{"compound": "Re1 S1 Se1", "space_group": "I-4m2, #119", "system": "substitutional Br impurity at the S site (Br_S), 1 in every 8 substituted", "method": "LDA", "remark": "doubtful: the moment doesn't fit the electron count, so bands are partly filled on this k-mesh", "net μ_spin per cell [Bohr magnetons]": 0.713, "highest spin moment of any atom [Bohr magnetons]": 0.130}
{"compound": "SrMo6Se8", "space_group": "R-3", "system": "P substituting for Se (3-fold site), 1 in 16", "method": "r²SCAN+SOC", "D(E) averaged from about 0.4 eV below to about 0.4 eV above EF [states/eV per atom]": 0.390}
{"compound": "Cu2 Ni1(0001) slab", "space_group": "P-3m1, #164", "system": "18.4-Å-thick slab", "method": "LDA", "E_vac − EF [eV]": 5.3}
{"compound": "Cu3 Ga1 Sr4", "space_group": "Pmm2, #25", "system": "neutral Sr vacancy defect (Vac_Sr) (next to 6 Cu, 1 Ga and 6 Sr), 32-atom host supercell", "method": "PBEsol", "D(E) averaged from about 0.4 eV below to about 0.4 eV above EF [states/eV per atom]": 0.651}
{"compound": "Co2 Ni1 Rh1", "space_group": "P4mm, #99", "system": "neutral Rh vacancy defect (Vac_Rh), 32-atom host supercell", "method": "PBEsol", "D(E) averaged from about 0.4 eV below to about 0.4 eV above EF [states/eV per atom]": 1.311, "spin polarisation of the electronic states near the Fermi level [%]": -35.13, "net μ_spin per cell [Bohr magnetons]": 36.51, "highest spin moment of any atom [Bohr magnetons]": 1.825}
{"compound": "Cr7 Ge1", "space_group": "P4/mmm, #123", "system": "middle dopant–dopant configuration", "method": "r2SCAN", "remark": "doubtful: the reference from which the result counts may be unsound", "pair association energy (negative favors association) [eV]": 4.214}
{"compound": "Cd8 Se5 Te3", "space_group": "Pm, #6", "system": "substitutional Cl impurity at the Se site (Cl_Se) (site 1 of 5), 1 in every 10 substituted", "method": "r2SCAN", "a-axis lattice constant [Å]": 7.319, "unit-cell parameter b [Å]": 4.481, "length of lattice vector c [Å]": 15.40, "⟨dNN⟩ (dopant site, 4-fold coordination) [Å]": 2.825, "relative change in volume per atom [%]": 1.386}
{"compound": "rocksalt ScS", "system": "substitutional Re impurity at the Sc site (Re_Sc), 1 in every 16 substituted", "method": "PBEsol", "D(E) averaged from about 0.4 eV below to about 0.4 eV above EF [states/eV per atom]": 0.495}
{"compound": "As3 Be2 P1 Si2", "space_group": "C2, #5", "system": "substitutional Ge impurity at the As site (Ge_As) (site 1 of 2), 16.7% Ge doping", "method": "HSE06", "calculated largest Eg near the Fermi energy [eV]": 0.746, "calculated HOMO-LUMO energy gap ΔEHL [eV]": 0.000}
{"compound": "ZrPd3", "space_group": "I4/mmm", "system": "(100) surface, 5.9 Å film", "method": "r²SCAN+rVV10", "E_vac − EF [eV]": 4.3}
{"compound": "Au1 Ir2 Si2(101) slab", "space_group": "I4/mmm, #139", "system": "3.5-Å-thick slab", "method": "HSE06", "calculated electronic band gap [eV]": 0.0}
{"compound": "W2Mo", "space_group": "Cmcm", "system": "(001) surface, 6.7 Å film", "method": "r2SCAN", "remark": "doubtful", "D(E) averaged from about 0.2 eV below to about 0.2 eV above EF [states/eV per atom]": 0.806}
{"compound": "Ge1 Hf1 O8 Ti2", "space_group": "Cm, #8", "system": "substitutional In impurity at the Ti site (In_Ti) (5-fold site), 1 in every 6 substituted", "method": "PET-OMat-S (machine-learned potential)", "energy of substitution [eV]": 5.6}
{"compound": "Al3 Y3 Zn2", "space_group": "Cmcm, #63", "method": "PBEsol", "E_form [eV per atom]": -0.5}
{"compound": "Ge3Se2Te", "space_group": "P21/m", "system": "(010) surface, 10.1 Å film", "method": "vdW-DF2", "EA [eV]": 4.6}
{"compound": "Co1 Si4 Ti1", "space_group": "R-3m, #166", "system": "substitutional Ni impurity at the Si site (Ni_Si) (6-fold site), 1 in every 16 substituted", "method": "optPBE-vdW", "remark": "doubtful: it includes the strain energy of another functional's geometry", "energy of substitution [eV]": 0.4}
{"compound": "Au4 Yb1", "space_group": "C2/m, #12", "system": "substitutional Cd impurity at the Au site (Cd_Au), 1 in every 24 substituted", "method": "HSE06", "D(E) averaged from about 0.4 eV below to about 0.4 eV above EF [states/eV per atom]": 0.376}
{"compound": "Fe8 Mo3 Ru1", "space_group": "P3m1, #156", "system": "neutral Mo vacancy defect (Vac_Mo) (next to 12 Fe, 1 Mo and 3 Ru), 36-atom supercell, elemental reference states", "method": "r2SCAN", "formation enthalpy [eV]": 3.1}
{"compound": "Sc4Rh2Ga", "space_group": "R-3m", "system": "(0001) surface, 21.8 Å film", "method": "vdW-DF3-opt1", "D(E) averaged from about 0.2 eV below to about 0.2 eV above EF [states/eV per atom]": 0.633}
{"compound": "Al1 Y2(010) slab", "space_group": "Pnma, #62", "system": "5.1-Å-thick slab", "method": "BEEF-vdW", "E_surf [J/m2]": 1.1}
{"compound": "Ag2CrBr6", "space_group": "R-3", "system": "sheet, 2 layers", "method": "rev-vdW-DF2", "D(E) averaged from about 0.2 eV below to about 0.2 eV above EF [states/eV per atom]": 0.931, "spin polarisation of the electronic states near the Fermi level [%]": 37.81, "highest spin moment of any atom [Bohr magnetons]": 2.828}
{"compound": "EuZn2Sb2", "space_group": "P-3m1", "system": "under -2% of biaxial strain in the (0001) plane (on the ordered crystal's own axes)", "method": "HSE06", "D(E) averaged from about 0.4 eV below to about 0.4 eV above EF [states/eV per atom]": 0.040, "spin polarisation of the electronic states near the Fermi level [%]": 57.11, "highest spin moment of any atom [Bohr magnetons]": 6.930}
{"compound": "Ca1 Cl2", "system": "thin (101)-oriented layer, ca. 14 Å thick, outermost chlorine exchanged for iodine", "method": "TM", "calculated electronic band gap [eV]": 4.0}
{"compound": "Cu1 K2 Nb1 Se4(010) slab", "space_group": "Fddd, #70", "system": "13.4-Å-thick slab", "method": "HSE06", "average nearest-neighbor distance [Å]": 2.641, "slab thickness between the outermost nuclei [Å]": 12.52, "shortest interatomic distance [Å]": 2.385}
{"compound": "Fe1 Ni1 Se4", "space_group": "C2/m, #12", "system": "substitutional Co impurity at the Ni site (Co_Ni), 1 in every 6 substituted", "method": "rVV10", "D(E) averaged from about 0.4 eV below to about 0.4 eV above EF [states/eV per atom]": 0.736, "spin polarisation of the electronic states near the Fermi level [%]": -38.62, "net μ_spin per cell [Bohr magnetons]": 8.501, "highest spin moment of any atom [Bohr magnetons]": 1.523}
{"compound": "Rb2 S4 Se1 Te1", "space_group": "P1, #1", "method": "MACE-MPA-0 (machine-learned potential)", "ΘD (elastic) [K]": 113.1}
{"compound": "C1 Mn3 Sn1", "space_group": "Cmcm, #63", "method": "PBEsol", "D(E) averaged from about 0.4 eV below to about 0.4 eV above EF [states/eV per atom]": 0.733, "spin polarisation of the electronic states near the Fermi level [%]": -24.01, "isotropic shear modulus μ (Hill approximation) [GPa]": 64.39, "Hill Young's modulus EH [GPa]": 170.6, "max. Γ phonon freq. (computed cell) [cm^-1]": 673.2, "highest spin moment of any atom [Bohr magnetons]": 2.568, "observed": "C1 Mn3 Sn1 (cubic antiperovskite, Pm-3m): ordered moment 2.5 μB (for Mn, 6 K, neutron powder diffraction)"}
{"compound": "Cr1 I1 Se1", "space_group": "P2_1/m, #11", "system": "2D sheet, 2L", "method": "r2SCAN", "hole eff. mass (directional harmonic avg.) [mₑ]": 1.683, "highest spin moment of any atom [Bohr magnetons]": 3.223}
{"compound": "Pt2S3Se", "space_group": "Pm", "method": "r²SCAN+D3(BJ)", "cell volume per atom [Å3/atom]": 19}
{"compound": "Rb2PdAgF6", "space_group": "I4/mmm", "system": "neutral Rb vacancy, 30-atom cell", "method": "v2-sregTM", "D(E) averaged from about 0.4 eV below to about 0.4 eV above EF [states/eV per atom]": 0.294}
{"compound": "Nb3Ir", "space_group": "Pm-3n", "system": "V substituting for Ir, 1 in 8", "method": "r2SCAN", "a-axis lattice constant [Å]": 5.149, "⟨dNN⟩ (dopant site, 12-fold coordination) [Å]": 2.862, "relative change in volume per atom [%]": -0.053}
{"compound": "Cr3C", "space_group": "Pnma", "system": "(001) surface, 6.7 Å film", "method": "HSE06", "D(E) averaged from about 0.2 eV below to about 0.2 eV above EF [states/eV per atom]": 0.297}